DFT results

Within MACE-MPA-0 (machine-learned potential), the (001) surface of calcium zinc oxide CaZnO2 [Pnma, #62] (5.3 Å thick film) is found to have a surface energy of 0.77 J/m². Within r2SCAN+D3(BJ), ordered Ga0.5Al0.5As0.5Sb0.5 [Cm, #8] is found to have a calculated band gap of 0.00 eV. The (010) surface of cadmium zinc telluride Cd2ZnTe3 [Cc, #9] (13.5 Å thick film) was studied in HSE06, where its calculated smallest direct gap equals 2.118 eV. Within v2-sregTM, an I-on-S substitution (3-fold site) in bismuth sulfide Bi3S4 [R-3m, #166] (on 1 of 16 sublattice sites) is found to have a density of states within about 0.4 eV of the Fermi level of 0.363 states/eV per atom. the zirconium iron silicide Zr2FeSi2 [C2/m, #12] was studied in LDA, where its density of states within about 0.4 eV of the Fermi level equals 0.648 states/eV per atom. Within WC, the (010) surface of Ag-Cu-Al compound AgCuAl [P21/m, #11] (11.0 Å thick film) (remark: doubtful) is found to have a work function of 4.60 eV. the ruthenium nickel aluminum germanide Ru4NiAl4Ge [Cm, #8] was studied in r2SCAN+rVV10 (remark: doubtful: it includes the strain energy of another functional's geometry), where its energy of mixing from Ru4NiGe5 and Ru4NiAl5 in the C2/m structure equals -62.26 meV/atom. A (100) film of LaSnO (about 10 Å thick (on the ordered crystal's own axes), with Gd for the outermost La) was studied in PBEsol+U (remark: doubtful), where its density of states within about 0.2 eV of the Fermi level equals 0.222 states/eV per atom. Within PET-OMAD-S (machine-learned potential), the (11-20) surface of Hf3C2 [R-3m] (4.9 Å film) is found to have a surface energy of 2.89 J/m². Within LDA, the (100) surface of Ir-Rh-Co compound IrRh2Co4 [C2/m, #12] (12.7 Å thick film) is found to have a density of states within about 0.2 eV of the Fermi level of 1.636 states/eV per atom, a spin polarisation near the Fermi level of -13.02 % and a largest spin moment on one atom of 1.758 μB. Within r²SCAN, the Ta-Ti-Mo-Pt compound Ta3TiMo2Pt2 [I4mm, #107] is found to have a volume of 16.4 Å³ per atom. The (100) surface of Co-Pd-Ni compound CoPdNi [C2/m, #12] (10.6 Å thick film) was studied in PBEsol+DMFT, where its largest lasting moment of a d shell in the paramagnet equals 1.611 μB, its largest instantaneous moment of a d shell equals 1.879 μB and its mass enhancement of the quasiparticles equals 4.750. Within r2SCAN+D3(BJ), a neutral Zn monovacancy (site 4 of 4) in Zn4Hg2STe5 [Cm, #8] (36-atom supercell) is found to have a calculated widest gap near the Fermi level of 0.794 eV and a calculated gap between filled and empty levels of 0.000 eV. A neutral Cu monovacancy (5-fold site) in calcium copper zinc germanide Ca2Cu3ZnGe4 [P-4m2, #115] (30-atom supercell) was studied in r²SCAN, where its density of states within about 0.4 eV of the Fermi level equals 0.331 states/eV per atom. Within r2SCAN+D4, a 2D slab of In2Sb4Te9 [Cm, #8] (1-layer) (remark: doubtful: it includes the strain energy of another functional's geometry) is found to have an energy of formation of -0.16 eV per atom. Within r²SCAN, Pt2Al [Pnma] is found to have an energy of formation of -0.90 eV per atom. As measured, Pt2Al (Pmma) has a formation enthalpy of -264 kJ/mol (quoted from the de Boer 1988 and Pretorius 1991 compilations). the scandium bismuth nitride Sc3BiN [R-3m, #166] was studied in PET-OMat-S (machine-learned potential), where its volume equals 18.3 Å³ per atom. the hafnium tantalum aluminum carbide Hf3Ta2AlC2 [Cm, #8] was studied in PBEsol, where its volume equals 15.8 Å³ per atom. A neutral O interstitial in Zr2Ti5NiSi8 [Pm] (32-atom cell) was studied in mTASK, where its density of states within about 0.4 eV of the Fermi level equals 0.396 states/eV per atom. Within vdW-DF-cx, a Re-on-Zn substitution in hexagonal ZnSe (on 1 of 24 sublattice sites) (remark: doubtful: the moment doesn't fit the electron count, so bands are partly filled on this k-mesh) is found to have a net spin moment of the cell of 0.748 μB and a largest spin moment on one atom of 0.429 μB. Within r²SCAN, the (001) surface of Y-Ru-Sn compound YRuSn2 [Cmcm, #63] (3.7 Å thick film) is found to have a density of states within about 0.2 eV of the Fermi level of 1.044 states/eV per atom. A neutral native Ba interstitial in barium lead tin oxide BaPbSn2O6 [Pmm2, #25] (40-atom supercell, referenced to the pure elements) was studied in r²SCAN (remark: doubtful), where its defect formation energy equals 5.54 eV. the ordered In0.5Al1.5NAs(11-20) surface [P3m1, #156] (3.6 Å thick film) was studied in PET-OMat-S (machine-learned potential), where its surface energy equals 0.31 J/m². the potassium lead tin arsenide K2PbSnAs2 [P3m1, #156] was studied in PET-MAD-S 1.6+D3(BJ) (machine-learned potential), where its volume equals 31.2 Å³ per atom.